Compound & Space group & System & experiment & Method & Result \\
\hline
MgTe & P42/mnm & at 0.5 GPa & MgTe (F-43m) at ambient pressure: band gap 3.5 eV (quoted in the Experimental column of Table 1) & GW (G0W0 from r2SCAN) & computed smallest direct gap 4.109 eV \\
Mo2W5 & R-3m & - & - & OFR2 & volume 15.7 Å³/atom \\
ZnCdSn$_3$O$_8$ & Cm & - & - & MACE-MPA-0 (machine-learned potential) & bulk modulus 113 GPa \\
ZnGa3Y4 & Imm2 & - & - & vdW-DF2 & density of states within about 0.2 eV of the Fermi level 0.777 states/eV per atom \\